Formula	Symmetry	System	Method	Result	experimental value
Mg3In	Fm-3m	compare: structure	RPBE	volume calculated with the RPBE functional 23.76 Å³ per atom; RPBE formation energy -0.026 eV per atom	-
CsCl-type CaTl	Pm-3m, no. 221	-	GGA-PBEsol	average volume per atom 27.9 Å³ per atom	volume 28.47 Å³/atom (diffraction)
orthorhombic KCuS	Pnma, no. 62	-	HSE	computed VBM–CBM gap 3.00 eV	-
BaBiCuS3	Cmcm	-	r²SCAN	magnetic moment 0.00 μB per atom	-
tetragonal TlLaS$_4$	P4/n, no. 85	temperature: 300	Boltzmann equation in PET-MAD, on a structure that the potential relaxed and DFT didn't	off-diagonal share of the lattice thermal conductivity at room temperature in an MLIP-based BTE calculation 14 %; Γ$_{4ph}$/Γ$_{total}$ of heat-carrying modes (300 K, BTE, ML potential) 18 %; mean free path above which phonons carry half of the heat at room temperature (Boltzmann transport, machine-learned potential) 5.8 nm	-
orthorhombic Cs$_2$H(SH)	Amm2, no. 38	-	r²SCAN	magnetic moment 0.00 μB per atom	-
orthorhombic HfTiMoB$_2$	Amm2, no. 38	-	GGA-PBEsol	room-temperature resistivity 15.7 micro-ohm cm	-
marcasite-type OsSb$_2$	-	temperature: 300	Boltzmann equation in PET-MAD, on a structure that the potential relaxed and DFT didn't	directionally averaged lattice contribution to the thermal conductivity at room temperature (MLFF + BTE) 20.68 W m⁻¹ K⁻¹; phonon thermal conductivity in the direction of highest conductivity at room temperature from Boltzmann transport calculations with an ML potential 23.25 W m⁻¹ K⁻¹; lattice thermal conductivity along the least conductive direction at room temperature (BTE, machine-learned potential) 18.35 W m⁻¹ K⁻¹; MLIP-based Boltzmann-transport lattice thermal conductivity anisotropy (highest/lowest direction) at room temperature 1.27; κ$_L$,avg (300 K, isotopically pure, BTE, MLIP) 21.23 W m⁻¹ K⁻¹; average phonon linewidth as a percentage of frequency at room temperature from a BTE calculation with a machine learning potential (MLP) 0.3 %	-
Li6BaZn2	R-3m	-	r²SCAN	magnetic moment 0.00 μB per atom	-
majindeite (Mg$_2$Mo$_3$O$_8$)	-	-	r²SCAN	magnetic moment 0.00 μB per atom	-
rhombohedral BaHf$_2$SnO$_6$	R3m, no. 160	-	r²SCAN+rVV10	formation energy -3.23 eV per atom	-
orthorhombic Na$_2$SO$_4$·H$_2$O	Pmn2$_1$, no. 31	-	GGA-PBEsol	average volume per atom 11.5 Å³ per atom	-
NaBi	P4/mmm	-	r²SCAN	lowest principal plasma energy 3.27 eV; α$_{sol}$ (flat surface) 26 %; Q$_{LSP}$ (−ε′/ε″) at 250 nm 0.48; R(250 nm) 41 %; visible light transmittance of a film 10 nm thick 77 %; polarization-dependent reflectance difference (250 nm) 14 points	-
tetragonal zircon BiVO4	I41/amd	-	TASK	computed difference between the minimum direct gap and the fundamental gap with the TASK functional 0.00 eV	-
ThRhSb	R3m	-	r²SCAN	magnetic moment 0.00 μB per atom	-
tetragonal CaPbPoTe	P4/mmm, no. 123	-	r²SCAN+rVV10	density 7.05 g/cc; ΔE vs. competing phases 40 meV atom⁻¹; E$_{coh}$ 3.66 eV per atom	-